At the PBE+D3(BJ) level, 2H-lanthanum dibromide shows a unit-cell parameter a of 4.078 Å, a lattice constant c of 13.70 Å, a mass density of 5.030 g/cc, a ⟨dNN⟩ of 3.036 Å and a mean interlayer distance of 6.847 Å. Experimentally, it has a = 4.099, c = 13.9 Å (diffraction).

According to DFT (PBEsol), the Se_S defect in Sc2FeO3S in P-6m2 (sublattice concentration 1/4) has a unit-cell parameter a of 3.326 Å, a lattice constant c of 10.55 Å, an average distance from the dopant site to its 6 nearest neighbors of 2.681 Å and a change in average atomic volume of 1.034 %.

According to DFT (PBEsol), L10 iron palladium in P4/mmm has a unit-cell parameter a of 2.663 Å, a lattice constant c of 3.710 Å, a mass density of 10.24 g/cc, a ⟨dNN⟩ of 2.643 Å and a minimum nearest-neighbour distance of 2.643 Å. In the lab, it shows a = 2.73, c = 3.73 Å (L1_0, small primitive tetragonal cell).

At the DFT (PBEsol) level, Zn substituting for Cu in Au3CuNi2Sn2 in Amm2 (1 in 4) shows a unit-cell parameter a of 4.106 Å, a unit cell dimension b of 5.699 Å, a lattice constant c of 11.19 Å, an average distance from the dopant site to its 10 nearest neighbors of 2.670 Å and a change in average atomic volume of 0.686 %.

At the DFT (PBE) level, ordered Ge0.5Si0.5O2 in C2221 shows a unit-cell parameter a of 7.179 Å, a unit cell dimension b of 7.187 Å and a lattice constant c of 7.115 Å.

At the DFT (PBEsol) level, a (010)-oriented slab of WRuO4 (~14 Å thick ({110} of the parent tetragonal lattice)) shows a unit-cell parameter a of 2.774 Å, a unit cell dimension b of 6.764 Å, a ⟨dNN⟩ of 1.943 Å and a vertical height h between the lowest and highest atoms of 12.99 Å.

According to DFT (PBE), ordered Sc0.5Ga0.5N in P4/mmm has a unit-cell parameter a of 3.120 Å, a lattice constant c of 4.448 Å, a mass density of 5.470 g/cc, a ⟨dNN⟩ of 2.206 Å and a mean separation ⟨d⟩ between gallium and its 6 closest neighbors of 2.212 Å.

According to DFT (PBE), ordered In0.4Ga0.6As in R3m has a unit-cell parameter a of 4.192 Å, a lattice constant c of 51.45 Å, a mass density of 5.175 g/cc, a ⟨dNN⟩ of 2.525 Å and a minimum nearest-neighbour distance of 2.484 Å.

According to PBE+D3(BJ), SnZnSe2 in R3m has a unit-cell parameter a of 3.977 Å and a lattice constant c of 23.41 Å.

At the DFT (PBEsol) level, B33 HfNi in Cmcm shows a unit-cell parameter a of 3.214 Å, a unit cell dimension b of 9.704 Å, a lattice constant c of 4.010 Å, a mass density of 12.60 g/cc, a ⟨dNN⟩ of 2.604 Å and a minimum nearest-neighbour distance of 2.582 Å. Measurements on it find a = 3.22, b = 9.82, c = 4.12 Å (cell quoted from ICSD entry 638689, on the paper's own axes).

At the DFT (PBEsol) level, the Cu_Ni defect (site 1 of 2) in Ni3RuPt2 in C2/m (8.33% Cu substitution) shows a unit-cell parameter a of 4.603 Å, a unit cell dimension b of 7.963 Å, a lattice constant c of 4.423 Å, an average distance from the dopant site to its 12 nearest neighbors of 2.629 Å and a change in average atomic volume of 0.221 %.

According to DFT (PBE), chalcopyrite magnesium silicon phosphide has a unit-cell parameter a of 5.746 Å and a lattice constant c of 10.25 Å. As measured, MgSiP2 (I-42d) has a = 5.72, c = 10.12 Å (chalcopyrite, 298 K).

According to DFT (PBEsol), the Ga_Fe defect (site 2 of 2) in Fe3Ni4 in R-3m (8.33% Ga substitution) has a unit-cell parameter a of 2.475 Å, a lattice constant c of 42.61 Å, an average distance from the dopant site to its 12 nearest neighbors of 2.487 Å and a change in average atomic volume of 0.467 %.

According to DFT (PBE), CdGeAs2 (cadmium germanium arsenide) in Amm2 has a unit-cell parameter a of 8.486 Å, a unit cell dimension b of 8.380 Å and a lattice constant c of 12.09 Å.

At the DFT (PBEsol) level, ScAlN2 in R-3m shows a unit-cell parameter a of 3.033 Å and a lattice constant c of 14.70 Å.

At the DFT-LDA level, Sn2GeSiO8 in C2/m shows a unit-cell parameter a of 8.981 Å, a unit cell dimension b of 5.963 Å, a lattice constant c of 4.512 Å, a mass density of 6.407 g/cc, a ⟨dNN⟩ of 1.850 Å and a β (conventional cell) of 91.05 degrees.

According to DFT (PBE), B2NAs in Cm has a unit-cell parameter a of 6.183 Å, a unit cell dimension b of 2.796 Å, a lattice constant c of 5.154 Å, a mass density of 4.206 g/cc, a ⟨dNN⟩ of 1.649 Å and a β (conventional cell) of 101.6 degrees.

According to r2SCAN meta-GGA, ordered Hf0.25Zr0.75N in Pmmm has a unit-cell parameter a of 3.227 Å, a unit cell dimension b of 4.569 Å and a lattice constant c of 6.472 Å.

According to DFT (PBE), the Si_Ge defect in VGe3 in Pm-3n (sublattice concentration 1/24) has a unit-cell parameter a of 5.082 Å, an average distance from the dopant site to its 14 nearest neighbors of 2.924 Å and a change in average atomic volume of -0.702 %.

According to DFT (PBEsol), the N_O defect (next to 4 Y) in LaYO3 (lanthanum yttrium oxide) in P-3m1 (16.7% N substitution) has a unit-cell parameter a of 3.807 Å, a lattice constant c of 11.81 Å, an average distance from the dopant site to its 4 nearest neighbors of 2.262 Å and a change in average atomic volume of 1.302 %.

At the PBE+D3(BJ) level, HfSeTe in P3m1 shows a unit-cell parameter a of 3.792 Å, a lattice constant c of 6.374 Å, a mass density of 8.054 g/cc, a ⟨dNN⟩ of 2.732 Å and a mean interlayer distance of 6.374 Å.

At the DFT (PBEsol) level, the Zn_Co defect in cobalt aluminate spinel (sublattice concentration 1/4) shows a unit-cell parameter a of 8.112 Å, an average distance from the dopant site to its 4 nearest neighbors of 1.949 Å and a change in average atomic volume of 0.046 %.

According to DFT (PBE), the Cd_Al defect in ordered Sc0.6Al0.4N in R-3m (sublattice concentration 1/8) has a unit-cell parameter a of 3.110 Å, a lattice constant c of 37.89 Å, an average distance from the dopant site to its 6 nearest neighbors of 2.284 Å and a change in average atomic volume of 2.597 %.

At the DFT (PBEsol) level, geikielite (MgTiO3) in R-3 shows a unit-cell parameter a of 5.050 Å and a lattice constant c of 13.85 Å. Measurements on it find a = 5.052, c = 13.893 Å (ilmenite, 298 K).